| Crystal | Symmetry | observed | Functional | Result |
|---|---|---|---|---|
| GaSiTe | P-3m1 | - | hybrid DFT (HSE06) | computed least direct gap 1.69 eV; computed band gap with spin-orbit coupling 1.19 eV |
| orthorhombic MgFeO<sub>2</sub> | No. 38 | - | r²SCAN+U | computed least direct gap 1.53 eV |
| RbSr2GdSn12O16 | P3 | - | hybrid DFT (HSE06) | computed least direct gap 2.50 eV |
| trigonal NiTa<sub>2</sub>O<sub>6</sub> | No. 150 | - | r²SCANh | computed least direct gap 4.15 eV; computed band gap with spin-orbit coupling 4.01 eV; density 8.78 g/cm³; energy above competing phases -39 meV/atom |
| tetragonal BeCdSi<sub>2</sub>As<sub>4</sub> | No. 82 | - | hybrid DFT (HSE06) | computed least direct gap 1.83 eV |
| trigonal Mg<sub>3</sub>Ta<sub>4</sub>O<sub>12</sub>F<sub>2</sub> | No. 143 | - | hybrid DFT (HSE06) | computed least direct gap 5.25 eV; computed band gap with spin-orbit coupling 5.06 eV |
| tetragonal CuAlSiTe<sub>4</sub> | No. 82 | - | hybrid DFT (HSE06) | computed least direct gap 2.06 eV |
| monoclinic Ge<sub>3</sub>Te<sub>2</sub>O<sub>12</sub> | No. 14 | - | HSEsol | computed least direct gap 4.25 eV; computed band gap with spin-orbit coupling 4.22 eV; density 4.91 g/cm³; energy above competing phases 62 meV/atom |
| orthorhombic KInO<sub>2</sub> | No. 33 | - | hybrid DFT (HSE06) | computed least direct gap 3.36 eV; computed band gap with spin-orbit coupling 3.35 eV; density 4.08 g/cm³; energy above competing phases 59 meV/atom |
| Lu2PaNbO8 | I-4 | - | hybrid DFT (HSE06) | computed least direct gap 5.22 eV; density 8.95 g/cm³; energy above competing phases 40 meV/atom |
| triclinic Mg<sub>3</sub>HfBe<sub>2</sub>B<sub>26</sub> | No. 2 | - | DFT (r2SCAN) | computed least direct gap 1.16 eV; computed band gap with spin-orbit coupling 0.84 eV |
| cubic K<sub>2</sub>Mo<sub>3</sub>Te<sub>4</sub> | No. 221 | - | DFT (r2SCAN) | computed least direct gap 0.65 eV; computed band gap with spin-orbit coupling 0.44 eV |
| tetragonal NbO(PO<sub>4</sub>) | No. 85 | - | hybrid DFT (HSE06) | computed least direct gap 5.20 eV; computed band gap with spin-orbit coupling 4.96 eV |
| CeHf3O8 | P1 | - | hybrid DFT (HSE06) | computed least direct gap 3.73 eV; computed band gap with spin-orbit coupling 3.54 eV |
| monoclinic Li<sub>4</sub>Ba<sub>3</sub>Cu<sub>2</sub>Ge<sub>2</sub>SiS<sub>12</sub> | No. 5 | - | hybrid DFT (HSE06) | computed least direct gap 3.22 eV |
| orthorhombic GeSeS | No. 24 | - | hybrid DFT (HSE06) | computed least direct gap 2.91 eV |
| T12-Ge | - | - | hybrid DFT (HSE06) | computed least direct gap 1.33 eV |
| monoclinic B<sub>9</sub>C<sub>2</sub>N<sub>9</sub> | No. 6 | - | hybrid DFT (HSE06) | computed least direct gap 4.22 eV |
| CaLaScHfO6 | P21 | - | hybrid DFT (HSE06) | computed least direct gap 6.10 eV |
| tetragonal AgGa<sub>5</sub>Se<sub>8</sub> | No. 81 | - | hybrid DFT (HSE06) | computed least direct gap 1.51 eV; computed band gap with spin-orbit coupling 1.41 eV |
| rhombohedral ordered CdTe<sub>0.5</sub>S<sub>0.5</sub> | No. 160 | - | hybrid DFT (HSE06) | computed least direct gap 0.88 eV; computed band gap with spin-orbit coupling 0.58 eV |
| orthorhombic KBaNbS<sub>4</sub> | No. 62 | - | HSEsol | computed least direct gap 2.96 eV; computed band gap with spin-orbit coupling 2.96 eV; density 3.35 g/cm³; energy above competing phases -9 meV/atom |
| orthorhombic CuHg<sub>2</sub>Be<sub>2</sub>GaTe<sub>6</sub> | No. 17 | - | hybrid DFT (HSE06) | computed least direct gap 1.53 eV |
| ScAl2N3 | Immm | - | hybrid DFT (HSE06) | computed least direct gap 3.50 eV |
| LiRa2BiSe | P63/mmc | - | hybrid DFT (HSE06) | computed least direct gap 1.33 eV; computed band gap with spin-orbit coupling 0.80 eV |
| LiCa3CuO6 | R-3c | - | hybrid DFT (HSE06) | computed least direct gap 1.72 eV |
| MgZn5O6 | Cm | - | hybrid DFT (HSE06) | computed least direct gap 2.78 eV; density 5.20 g/cm³ |
| tetragonal Pb<sub>2</sub>HfO<sub>6</sub> | No. 136 | - | hybrid DFT (HSE06) | computed least direct gap 2.18 eV |
| hexagonal KB<sub>4</sub>CN<sub>3</sub> | No. 187 | - | hybrid DFT (HSE06) | computed least direct gap 2.41 eV |
| Sc2O3 | R-3c | Sc2O3 (Ia-3): band gap = 6.3 eV, density = 3.86 g/cm³ (calculated theoretical (pore-free) density) | PBE0 | computed least direct gap 6.96 eV; density 3.94 g/cm³; energy above competing phases 40 meV/atom |
| K3HgInTeS3 | P21/c | - | hybrid DFT (HSE06) | computed least direct gap 2.33 eV; computed band gap with spin-orbit coupling 2.25 eV |
| YOF | P21/c | YOF (R-3m): band gap = 7.2 eV (powder) | hybrid DFT (HSE06) | computed least direct gap 6.79 eV |